DFT results

* gallium antimonide-I: DFT (r2SCAN) (remark: without LO-TO splitting) highest zone-center phonon frequency 223 cm-1; vs experimental value: highest zone-centre phonon 226 cm⁻¹ (by Raman scattering, on a bulk sample)
* SO3 in P21/c, +1.5% biaxial strain in the (001) plane: r²SCAN+D3(BJ) (remark: without LO-TO splitting) highest zone-center phonon frequency 1526 cm-1